Computed values

When AuCu3Sn4 (P2/m) is calculated with PET-OMAD-S (machine-learned potential), the volume per atom is 19.3 Å^3/atom. We ran PBE on rutile (titanium dioxide) and found that its volume per atom is 10.7 Å^3/atom. Experiment gives it a volume of 10.41 Å³/atom (diffraction). When hexagonal TaC (tantalum carbide) (P-62m) is calculated with SevenNet-0 (machine-learned potential), the volume per atom is 12.1 Å^3/atom. Measurements on TaC (Fm-3m) find a volume of 11.04 Å³/atom (diffraction). We ran PBEsol on rock-salt LiBr (Fm-3m) and found that its volume per atom is 19.8 Å^3/atom. Measurements on it find a volume of 20.81 Å³/atom (diffraction). When cubic RbZnF3 (rubidium zinc fluoride) (Pm-3m) is calculated with LDA, the volume per atom is 13.1 Å^3/atom. In experiments on RbZnF3 (P63/mmc), the volume is 14.50 Å³/atom (diffraction). We ran PET-OMAD-S (machine-learned potential) on monoclinic Pt3CoSi4 (P21/m) (+2% equibiaxial strain in (010)) and found that its volume per atom is 14.1 Å^3/atom. When rhombohedral Sb2S3 (antimony trisulfide) (R-3m) is calculated with LDA, the volume per atom is 22.7 Å^3/atom. In the lab, Sb2S3 (Pnma) shows a volume of 24.25 Å³/atom (diffraction). We ran PBE on rhombohedral ZrTi3N4 (R-3m) and found that its volume per atom is 10.2 Å^3/atom. When Ba3Al2HfO8 (Cm) is calculated with PBEsol, the volume per atom is 13.2 Å^3/atom. We ran PET-MAD-S 1.6 (machine-learned potential) on trigonal LiInTe2 (lithium indium telluride) (P3m1) (+1.5% equibiaxial strain in (0001)) and found that its volume per atom is 33.5 Å^3/atom. When tetragonal NbWO5 (I4mm) is calculated with r2SCAN, the volume per atom is 18.4 Å^3/atom. We ran PBEsol on tetragonal Ge2Si (I-4m2) (-2% equibiaxial strain in (110)) and found that its volume per atom is 21.4 Å^3/atom. When tetragonal LiLaSb2O7 (I-4m2) is calculated with PET-OMAD-S (machine-learned potential), the volume per atom is 13.8 Å^3/atom. We ran PET-OMAD-S (machine-learned potential) on monoclinic InGa2BN4 (Cm) (at 5 gigapascals) and found that its volume per atom is 10.6 Å^3/atom. We ran LDA on Zn2SSe (Cm) and found that its volume per atom is 20.6 Å^3/atom. We ran PBE on PdSi (P4/nmm) and found that its volume per atom is 14.5 Å^3/atom. Experimentally, PdSi (Pnma) has a volume of 14.51 Å³/atom (diffraction). We ran PBEsol on Cs2SnGeI6 (P4/m) and found that its volume per atom is 42.9 Å^3/atom. We ran MEAM (force field) on orthorhombic CoCu (Imma) and found that its volume per atom is 11.6 Å^3/atom. We ran RPBE on orthorhombic WAl2 (Cmmm) and found that its volume per atom is 15.4 Å^3/atom. We ran PET-OMat-S+D3(BJ) (machine-learned potential) on rhombohedral Ga2Al3As4Sb (R3m) and found that its volume per atom is 24.1 Å^3/atom. We ran PET-OMAD-S (machine-learned potential) on tetragonal ZnIn2Se4 (zinc indium selenide) (I-4) (+1% equibiaxial strain in (001)) and found that its volume per atom is 26.7 Å^3/atom. Experimentally, unstrained ZnIn2Se4 (I-4) has a volume of 26.60 Å³/atom (diffraction). When rhombohedral Sc3InN4 (R-3m) (under uniaxial strain of +0.75% in the [1-100] direction) is calculated with CHGNet 0.3.0 (machine-learned potential), the volume per atom is 11.9 Å^3/atom. We ran PBE+D3(BJ) on tetragonal SnZnO2 (P4mm) and found that its volume per atom is 16.7 Å^3/atom. We ran MACE-MPA-0 (machine-learned potential) on B2 NiMn and found that its volume per atom is 12.6 Å^3/atom. Experimentally, it has a volume of 13.23 Å³/atom (diffraction).